We ran r2SCAN+rVV10 on Eu2SiSe4 (P21/m, monoclinic) and found that its calculated electronic band gap is 0.2 eV. We ran r²SCAN on YbNaS2 (R-3m, rhombohedral) and found that its calculated electronic band gap is 0.0 eV. Measurements on YbNaS2 (R-3m) find a band gap of 2.7 eV (optical absorption). We ran r²SCAN on ThCr2Si2-type Co2PuSi2 and found that its calculated electronic band gap is 0.0 eV. When Cs2LuAlO4 (I-4) is calculated with HSE06, the calculated electronic band gap is 5.0 eV. When CuKSb2Se4 (Cmcm, orthorhombic) is calculated with r2SCAN+rVV10, the calculated electronic band gap is 0.2 eV. We ran r²SCAN on WNbNaO6 (R3, rhombohedral) and found that its calculated electronic band gap is 4.3 eV. When YbLiH3 (Pm-3m, cubic) is calculated with PBE, the calculated electronic band gap is 0.0 eV. We ran r2SCAN+rVV10 on Hg3GeO2F6 (P-3m1, trigonal) and found that its calculated electronic band gap is 2.4 eV. We ran HSE06 on Be3ZnO4 (Pmn21, orthorhombic) and found that its calculated electronic band gap is 6.4 eV. When DyCsS2 (P63/mmc, hexagonal) is calculated with HSE06 (remark: 4f levels left out), the calculated electronic band gap is 3.0 eV. When ZnCN2 (R-3m, rhombohedral) is calculated with HSE06, the calculated electronic band gap is 3.4 eV. As measured, ZnCN2 (I-42d) has a band gap of 4.32 eV (indirect gap). We ran r²SCAN on Ni16Cr6Si7 (Fm-3m, cubic) and found that its calculated electronic band gap is 0.0 eV. When Sc2LaBaO5 (P4/mmm, tetragonal) is calculated with PBE, the calculated electronic band gap is 0.0 eV. We ran HSE06 on BiTlF6 (Pmn21, orthorhombic) and found that its calculated electronic band gap is 3.7 eV. We ran HSE06 on Lu3CN (C2/m, monoclinic) and found that its calculated electronic band gap is 0.0 eV. We ran r2SCAN+D4 on LuO3H3 (Pm, monoclinic) and found that its calculated electronic band gap is 4.7 eV. We ran HSE06 on β-CrHgO4 and found that its calculated electronic band gap is 2.7 eV. When LiGaSi2O6 (Aea2) is calculated with HSE06, the calculated electronic band gap is 6.3 eV. When CoCaSi2O6 pyroxene is calculated with PBE, the calculated electronic band gap is 0.5 eV. We ran r²SCAN on KSiBO4 (I-4, tetragonal) and found that its calculated electronic band gap is 6.0 eV. When Tm4O5Te (P-3m1, trigonal) is calculated with r²SCAN (remark: 4f levels left out), the calculated electronic band gap is 0.8 eV. We ran HSE06 on AlBe2NaSe4 (I-4, tetragonal) and found that its calculated electronic band gap is 3.3 eV. We ran r²SCAN on Ni5Co3Mn8 (Pm-3m, cubic) and found that its calculated electronic band gap is 0.0 eV. We ran r2SCAN+rVV10 on ReCr2Li4O7 (P1, triclinic) and found that its calculated electronic band gap is 1.8 eV.